First-principles data

ReSr3H7 [P6_3/mmc, hexagonal], under uniaxial strain of +1.5% in the [0001] direction by MACE-MPA-0 (machine-learned potential) -> volume 15 Å³/atom
body-centered cubic tin by rev-vdW-DF2 -> volume 27 Å³/atom; vs lab value: Sn (I41/amd): volume = 27.06 Å³/atom (298 K, diffraction)
NaMgP [P63mc] by LDA -> volume 23 Å³/atom
ordered Ge0.5Si0.5O2 [C222_1, orthorhombic] by LDA -> volume 13 Å³/atom
SnTi2SrS6 [P4/mmm, tetragonal], under 4 GPa pressure by vdW-DF -> volume 22 Å³/atom
Ge2Sb2Se2Te3 [Cm, monoclinic], +4.5% biaxial strain parallel to (001) by MACE-MPA-0 (machine-learned potential) -> volume 33 Å³/atom
VTiSi4 [Amm2, orthorhombic] by PBEsol -> volume 13 Å³/atom
Ti2HfSr3O9 [P4/mmm, tetragonal], under uniaxial strain of -2.4% in the [001] direction by PBEsol -> volume 12 Å³/atom
NbHfO4 [P-4m2, tetragonal] by PBEsol -> volume 11 Å³/atom
scandium oxide [C2/m, monoclinic], under uniaxial strain of -3.6% in the [001] direction by r2SCAN -> volume 12 Å³/atom; vs lab value: unstrained Sc2O3 (Ia-3): volume = 11.96 Å³/atom (diffraction)
ordered Zr0.25Hf0.75O2 [P-4m2, tetragonal], under 12 GPa pressure by PBE -> volume 13 Å³/atom
WZ gallium arsenide by WC -> volume 23 Å³/atom; vs lab value: GaAs (F-43m): volume = 22.59 Å³/atom (diffraction)